{"formula": "BiSeI", "sg": "Pnma", "xc": "r2SCAN, of the electrons alone", "n_max − n_min": 0.374, "refractive index n": 2.889}
{"formula": "LiSrBr3", "sg": "No. 63", "xc": "r2SCAN, of the electrons alone, at long wavelengths", "n_max − n_min": 0.017, "refractive index n": 1.836}
{"formula": "PbBrCl", "sg": "No. 62", "xc": "r2SCAN, of the electrons alone, at long wavelengths", "n_max − n_min": 0.062, "refractive index n": 2.330}
{"formula": "alpha-Li3AlF6", "xc": "r2SCAN, of the electrons alone, at long wavelengths", "n_max − n_min": 0.009, "refractive index n": 1.392, "measured": "refractive index 1.3714"}
{"formula": "CdGa2Te4", "sg": "I-42m", "xc": "r2SCAN, of the electrons alone, at long wavelengths", "n_max − n_min": 0.074, "refractive index n": 3.004, "measured": "CdGa2Te4 (I-4): refractive index 3 (spectroscopic ellipsometry)"}
{"formula": "HeAs2Se3", "sg": "No. 31", "xc": "r2SCAN, of the electrons alone, at long wavelengths", "n_max − n_min": 0.763, "refractive index n": 2.610}
{"formula": "tetragonal beta-Bi2O3", "xc": "r2SCAN, of the electrons alone, at long wavelengths", "n_max − n_min": 0.032, "refractive index n": 2.440, "measured": "Bi2O3 (cubic): refractive index 2.42 (at 589 nm)"}
{"formula": "LuB3O6", "sg": "No. 72", "xc": "r2SCAN, of the electrons alone, at long wavelengths", "n_max − n_min": 0.034, "refractive index n": 1.765}
{"formula": "AgScTe2", "sg": "No. 166", "xc": "r2SCAN, of the electrons alone, at long wavelengths", "n_max − n_min": 0.299, "refractive index n": 3.516}
{"formula": "Zr(CN2)2", "sg": "No. 60", "xc": "r2SCAN, of the electrons alone", "n_max − n_min": 0.792, "refractive index n": 2.155}
{"formula": "Be2SnF6", "sg": "C2", "xc": "r2SCAN, of the electrons alone", "n_max − n_min": 0.029, "refractive index n": 1.522}
{"formula": "NaLi2Sb", "sg": "Fm-3m", "xc": "HSE06, of the electrons alone, at long wavelengths", "n_max − n_min": 0.000, "refractive index n": 2.830}
{"formula": "CsTlBi2S4", "sg": "P2/m", "xc": "r2SCAN, of the electrons alone, at long wavelengths", "n_max − n_min": 0.302, "refractive index n": 3.069}
{"formula": "InAl(BO3)2", "sg": "No. 148", "xc": "HSE06, of the electrons alone, at long wavelengths", "n_max − n_min": 0.083, "refractive index n": 1.785}
{"formula": "RbTa(AsO4)2", "sg": "No. 164", "xc": "HSE06, of the electrons alone, at long wavelengths", "n_max − n_min": 0.075, "refractive index n": 1.637}